{"compound": "S2Se2SnZr", "system": "neutral S_Se defect in a sheet, 36-atom cell", "method": "PBE", "vacuum work function [eV]": 6.23}
{"compound": "alpha-Fe", "measured": "ordered moment 2.2 μB (for Fe, neutron scattering)", "method": "PBEsol", "density of states N(E) averaged over approximately E_F ± 0.4 eV [states/eV per atom]": 0.929, "spin polarisation in the vicinity of the Fermi level [%]": 35.74, "maximum site-projected spin moment [Bohr magnetons]": 2.129}
{"compound": "Ti4Ta2HfVSi8", "space_group": "Cmmm", "method": "PET-OMat-S (machine-learned potential)", "E_form [eV atom⁻¹]": -0.40}
{"compound": "Pb3Se2Te", "space_group": "I4/mmm", "system": "(110) surface, 9.3 Å film", "method": "PBE0@PBE", "theoretical E_g^dir [eV]": 1.663}
{"compound": "Ga2InO6Sc (10-10)", "space_group": "P-3m1", "system": "8.6 Å film", "method": "PBE", "ionization potential (IP) [eV]": 6.42}
{"compound": "TiSiC2", "space_group": "R3m", "method": "PBE", "a-axis lattice constant [Å]": 3.192, "lattice parameter c [Å]": 16.11}
{"compound": "Cu5Zn2", "space_group": "R-3m", "method": "r²SCAN", "density of states N(E) averaged over approximately E_F ± 0.2 eV [states/eV per atom]": 0.276}
{"compound": "Al2BiLa3O12Sc2", "space_group": "P-4", "method": "SevenNet-0 (machine-learned potential)", "volume [Å³/atom]": 12.2}
{"compound": "ordered MoS0.5Se1.25Te0.25", "space_group": "P3m1", "system": "Cl_Se defect (site 4 of 5), 20% Cl", "method": "LDA", "remark": "doubtful", "cell spin magnetic moment [Bohr magnetons]": 0.086, "maximum site-projected spin moment [Bohr magnetons]": 0.065}
{"compound": "Mo4TaY", "space_group": "F-43m", "method": "PBEsol", "density of states N(E) averaged over approximately E_F ± 0.4 eV [states/eV per atom]": 0.619}
{"compound": "zinc-blende AlAs", "space_group": "F-43m", "system": "(110) surface, 6.0 Å film", "method": "r²SCAN", "γ_surf [J/m^2]": 0.91}
{"compound": "ordered W0.5Mo0.5SeTe", "space_group": "P-6m2", "system": "Sb_Mo defect, 1 in 4", "method": "rev-vdW-DF2", "remark": "doubtful", "ΔE_sub [eV]": 3.11}
{"compound": "moncheite (PtTe2)", "system": "neutral Te_Pt defect, 27-atom cell", "method": "PBE", "density of states N(E) averaged over approximately E_F ± 0.4 eV [states/eV per atom]": 0.426}
{"compound": "3R-S2W", "space_group": "R3m", "system": "free-standing 2D crystal, 4 layers", "measured": "S2W (R3m): ionisation energy 5.74 eV (film, 1 layer)", "method": "HSE06@PBE", "remark": "doubtful", "ionization potential (IP) [eV]": 5.09}
{"compound": "LaAu", "space_group": "Cmcm", "method": "PBEsol", "density of states N(E) averaged over approximately E_F ± 0.2 eV [states/eV per atom]": 0.725, "mean Fermi speed [10⁵ m/s]": 4.359}
{"compound": "ordered Sc0.5Al0.5N (11-20)", "space_group": "P3m1", "system": "10.0 Å film", "method": "PBEsol", "ionization potential (IP) [eV]": 4.33}
{"compound": "Si2CGe", "space_group": "P-4m2", "method": "PBEsol", "volume [Å³/atom]": 15.1}
{"compound": "ordered GaSe0.5S0.5", "space_group": "P63mc", "system": "free-standing 2D crystal, 1 layer", "method": "PBE+D3(BJ)", "CBM effective mass [m0]": 0.19}
{"compound": "2H ε-GaSe", "system": "Cd_Ga defect (site 1 of 2), 1 in 16", "method": "PBEsol+D3(BJ)", "remark": "doubtful: it includes the strain energy of another functional's geometry", "ΔE_sub [eV]": 1.11}
{"compound": "SSeSn", "space_group": "P3m1", "system": "free-standing 2D crystal, 2 layers", "method": "revTPSS", "ionization potential (IP) [eV]": 6.31}
{"compound": "Mo2Si6W", "space_group": "C222", "method": "PET-OMAD-S+D3(BJ) (machine-learned potential)", "softest optical mode frequency at q = 0 (negative if unstable) [cm-1]": 166.1}
{"compound": "2H-CuO2Sc", "system": "P_O defect, 25% P", "method": "PBEsol", "theoretical ε(lowest unoccupied) − ε(highest occupied) [eV]": 0.000}
{"compound": "Sc2GaAl3N6", "space_group": "Cm", "system": "neutral N vacancy (next to 1 Al, 1 Ga and 2 Sc), 36-atom cell", "method": "r²SCAN", "cell spin magnetic moment [Bohr magnetons]": 1, "maximum site-projected spin moment [Bohr magnetons]": 0.132}
{"compound": "N8Si3Zr3", "space_group": "R3", "system": "neutral V_N defect (next to 1 Si), 28-atom cell", "method": "HSE06@PBE", "theoretical width of the largest electronic gap close to E_F [eV]": 1.831, "theoretical ε(lowest unoccupied) − ε(highest occupied) [eV]": 1.006, "cell spin magnetic moment [Bohr magnetons]": 1, "maximum site-projected spin moment [Bohr magnetons]": 0.194}